DFT results

Calculations on sphalerite (zinc monosulfide) with GGA-PBEsol yield an arithmetic mean of the Voigt and Reuss shear moduli of 34.61 GPa, a VRH Young's modulus of 90.51 GPa, a second-order elastic constant C11 of 106.4 GPa, a second-order elastic constant C12 of 64.38 GPa and a second-order elastic constant C44 of 48.40 GPa. Measurements on ZnS (F-43m) find a shear modulus of 30.9 GPa (isotropic average of measured elastic constants), a Young's modulus of 74.5 GPa (Cleartran grade), a C11 of 100 GPa (sphalerite, single crystal, 298 K), a C12 of 65.3 GPa (cubic, 293 K) and a C44 of 46.13 GPa (single crystal, 300 K).

Calculations on 9R-barium manganese trioxide (space group R-3m) with GGA-PBE (remark: not the ground state) yield a largest local spin magnetic moment μ_spin of 2.769 Bohr magnetons. When BaMnO3 (hexagonal, P63/mmc) is measured, the ordered moment is 3 μB (for Mn, 1.8 K).

With DFT-LDA, we obtain for face-centered cubic nickel (spin polarization neglected) a total energy relative to the FM-initialised calculation of 47.68 meV per Ni atom.

Calculations on GaGeN2 (space group P63/mmc) with rev-vdW-DF2 yield a DOS within ~0.2 eV of EF of 0.351 states/eV per atom.

With HSE06@PBE, we obtain for bismuthinite (bismuth sulphide) (space group Pnma) (in the Bi2Se3 lattice) a theoretical band gap Eg of 2.01 eV. In the lab, unstrained Bi2S3 (Pnma) shows a band gap of 1.3 eV (298 K).

Calculations on AlCu (space group Pm-3m) with PBE+D3(BJ) yield a DOS within ~0.2 eV of EF of 0.307 states/eV per atom.

Calculations on ordered ZnS0.75Se0.25 (space group Pm) with r²SCAN yield an average electron effective mass of 0.19 m₀.

Calculations on ReSSe (space group P63mc) (under an applied pressure of 2 GPa) with PBE+D3(BJ) yield a ΔV/V of -3.362 %.

Calculations on SnGeSi2O8 (space group Pm) with GGA-PBEsol yield a theoretical band gap Eg of 2.28 eV.

With r²SCAN, we obtain for cubic Ag2O (space group Pn-3m) (+1.6% biaxial strain in the (001) plane) (remark: without LO-TO splitting) a highest Γ-point phonon frequency of 555 cm-1. In the lab, unstrained Ag2O (Pn-3m) shows a highest zone-centre phonon of 540 cm⁻¹ (powder, 300 K, far-infrared absorption).

With PET-MAD-S 1.6 (machine-learned potential), we obtain for ZrNb2N3 (space group P-3m1) a volume of 11.3 Å³/atom.

Calculations on an ultrathin sheet of ordered MoS1.5Se0.5 (in-plane strain: +0.5%, biaxial) with GFN1-xTB (tight binding) yield a theoretical band gap Eg of 1.18 eV.

With rev-vdW-DF2, we obtain for SnCdSeTe (space group P4/nmm) (remark: doubtful) a DOS within ~0.2 eV of EF of 0.194 states/eV per atom.

With PET-OMat-S (machine-learned potential), we obtain for HfMoP2 (space group Imm2) (under uniaxial strain of -3.6% in the [100] direction) a volume of 16.0 Å³/atom.

With PET-OMat-S (machine-learned potential), we obtain for Hf3Zr3Al6C10 (space group P3m1) (under an applied pressure of 10 GPa) a volume of 11.6 Å³/atom.

Calculations on TaSi5C3Ge3 (space group Pm) with PET-OMat-S (machine-learned potential) (remark: without LO-TO splitting) yield a highest Γ-point phonon frequency of 788 cm-1.

With PBEsol+D3, we obtain for Li6S2HI (space group C2) a formation energy from the elements of -1.21 eV atom⁻¹.

With GGA-PBEsol, we obtain for Nb3Au (space group Pm-3n) (-3% uniaxial strain along [111]) a strain energy of 6.796 meV/atom and a uniaxial stress σ (positive in tension) of -4.280 GPa.

With r²SCAN, we obtain for W5Mo2N7 (space group P-6m2) (under uniaxial strain of +2% in the [0001] direction) a volume of 10.3 Å³/atom.

Calculations on CaF2-type nickel disilicide ([001] axis strained by +3%, remaining dimensions unchanged) with r²SCAN yield an average nearest-neighbor distance ⟨dNN⟩ of 2.354 Å, a minimum first-shell coordination distance d_min of Si of 2.354 Å and a distance from Si to its farthest first-shell neighbor of 2.354 Å.

With MACE-MPA-0 (machine-learned potential), we obtain for Ba2OI2 (space group Ibam) a formation energy from the elements of -2.34 eV atom⁻¹.

Calculations on TiTaAl2 (space group Pmmm) (under an applied pressure of 6 GPa) with r2SCAN+rVV10 yield a DOS within ~0.2 eV of EF of 0.542 states/eV per atom and an avg. Fermi velocity vF of 4.773 10⁵ m/s.

Calculations on 19H-SiC (space group P3m1) (+3% biaxial strain in the (0001) plane) with GGA-PBE yield a theoretical minimum direct band gap of 3.265 eV. In the lab, unstrained SiC (3C, F-43m) shows a smallest direct gap of 6.0 eV (298 K).

With GGA-PBE, we obtain for an ultrathin sheet of Pt3SSe5 (remark: doubtful) an electron affinity χ of 4.16 eV.